In experiments on unstrained Al4Zr2C5 (R3m), the volume is 11.86 Å³/atom (diffraction).
Task: estimate the MACE-MPA-0 (machine-learned potential) result for Al₄Zr₂C₅ in R3̄m (-1.5% equibiaxial strain in (101̄0)).
Answer: volume per atom 11.9 A^3/atom

Q: What does B3PW91 give for stillwellite-type lead borophosphate (+1.2% equibiaxial strain in (101̄0))?
A: The computed electronic band gap is 6.33 eV.

Task: estimate the GGA-PBEsol result for Nb₆FeRh in Pm3̄.
Answer: wavenumber of the lowest-lying optical phonon at the Brillouin zone centre (negative if imaginary) 117.6 cm^-1

Q: What does r²SCAN+D3(BJ) give for TaMoWReSe₈ in Pmm2?
A: The volume per atom is 20.5 A^3/atom.

Task: estimate the r²SCAN result for Sn₆Ge₅Si₅ in P3m1 (+2% equibiaxial strain in (0001)).
Answer: volume per atom 27.1 A^3/atom

Q: What does GGA-PBEsol give for Fe₅NiPt₆ in Immm (remark: not the ground state)?
A: The E_form is -0.19 eV per atom.

Task: estimate the LDA result for GaAlPSb in P3m1.
Answer: elastic tensor component C44 30.33 GPa, Hill-averaged Poisson ratio 0.265, HV (empirical estimate) 5.554 GPa, aggregate compressional wave velocity VP 5.152 km s⁻¹, transverse acoustic velocity vT in polycrystalline form 2.912 km s⁻¹ and Debye temperature from elastic constants 334.9 K

Q: What does rMS-RPBEl give for BaAg₂AlS₄ in I4̄2m (remark: doubtful: it includes the strain energy of another functional's geometry)?
A: The E_form is -0.89 eV per atom.

Q: What does PET-OMat-S (machine-learned potential) give for Fe₅Co₆Ga in Cmmm (+0.75% [001]/[010] shear strain)?
A: The E_strain is 0.264 meV per atom and the shear stress σs is 0.970 GPa.

Task: estimate the r²SCAN result for CaPdAgPb₂ in I4̄m2.
Answer: volume per atom 25.7 A^3/atom

Q: What does GGA-PBEsol give for AgCu2AsSe4 in P-42m?
A: The bulk modulus K is 44 GPa.

Task: estimate the rMGGAC result for AlB₄N₃P₂ in Fmm2.
Answer: computed electronic band gap 1.30 eV

Task: estimate the r²SCAN result for Mn3Ga in Pmm2.
Answer: bulk modulus K 79 GPa

Q: What does r²SCAN give for Ba₄HfSn₂RuO₁₂ in R3̄m (remark: doubtful)?
A: The electron effective mass m* is 4.56 m0.

Task: estimate the TM result for SrMgPd₂Hg in I4̄m2 (constrained to the SrMgPd₂Zn lattice).
Answer: mean density of states in a window of roughly ±0.2 eV centred on EF 0.351 states/eV per atom

Task: estimate the r²SCAN+rVV10 result for IrTe₆Br₃ in R3̄c (-0.75% strain applied along the [0001] axis).
Answer: electron effective mass m* 0.35 m0

Q: What does rVV10 give for TaCoSe₅ in Cmcm?
A: The bulk modulus K is 45 GPa.

Task: estimate the PET-OMat-S (machine-learned potential) result for Ni6Cu2Sn4BiSb in P1.
Answer: bulk modulus K 99 GPa

Q: What does optPBE-vdW give for C₄N₅Te₃ in P1̄?
A: The mean density of states in a window of roughly ±0.4 eV centred on EF is 0.208 states/eV per atom.

Task: estimate the r²SCAN result for Ca₄RuO₆ in R3̄c (-2.4% strain applied along the [0001] axis).
Answer: net magnetic moment μ 0.18 μB per atom

Q: What does GGA-PBEsol give for Pt₄Ni₃Sn in I4/mmm (FM state)?
A: The net magnetic moment μ is 0.23 μB per atom.

Task: estimate the HLE17 result for Ag2AlFeCl6I2 in P1 (spins ferromagnetic).
Answer: net magnetic moment μ 0.42 μB per atom

Task: estimate the PBEsol+DMFT result for SiZrTi₂O₈ in P422.
Answer: long-time d-shell moment in the paramagnet (maximum over sites) 0.030 μB and maximum short-time (τ = 0) d-shell moment 1.177 μB

Q: What does r²SCAN give for TiV₄ in Fmmm?
A: The mean density of states in a window of roughly ±0.2 eV centred on EF is 1.636 states/eV per atom.

Q: What does HSE give for Cd₃MgS₂Se₂ in Cmmm (-0.5% strain applied along the [010] axis)?
A: The computed Eg (direct) is 0.633 eV.

Q: What does GGA-PBEsol give for YZnPb in P63/mmc (-0.75% biaxial strain in the (11-20) plane)?
A: The mean density of states in a window of roughly ±0.4 eV centred on EF is 0.203 states/eV per atom, the E_strain is 0.998 meV per atom and the mean in-plane stress (negative in compression) is -0.929 GPa.

Task: estimate the PET-OMat-S (machine-learned potential) result for CoLi₇ in Fm3̄m (remark: not the ground state).
Answer: aggregate compressional wave velocity VP 4.349 km s⁻¹, transverse acoustic velocity vT in polycrystalline form 2.232 km s⁻¹ and Debye temperature from elastic constants 294.3 K

Task: estimate the PBEsol+DMFT result for Ru₃Ir₄Co in Amm2.
Answer: long-time d-shell moment in the paramagnet (maximum over sites) 0.382 μB, maximum short-time (τ = 0) d-shell moment 1.582 μB and quasiparticle mass enhancement factor m*/mb 1.220

Task: estimate the r²SCAN result for Zr₄Ta₂SiC₄ in C2/m.
Answer: cell parameter a 5.862 angstrom, unit cell dimension b 10.09 angstrom, unit-cell parameter c 5.858 angstrom, volumetric mass density 8.286 g/cm³, mean nearest-neighbour (NN) spacing 2.279 angstrom and β (conventional cell) 111.7 deg

Q: What does HSE12s give for Ca₂Pd₄As₃Sb in P4̄m2 (constrained to the Ba₂Pd₄As₃Sb lattice)?
A: The computed electronic band gap is 0.00 eV.

Q: What does GGA-PBEsol give for In₃Al₂P₂Sb₃ in R3m (+1.2% strain applied along the [11̄00] axis)?
A: The E_strain is 0.701 meV per atom and the longitudinal stress in uniaxial tension (+) or compression (−) is 0.771 GPa.

Q: What does CAM-B3LYP give for CrHfF₆ in I4/mmm (pressurized to 6 GPa)?
A: The net magnetic moment μ is 0.50 μB per atom.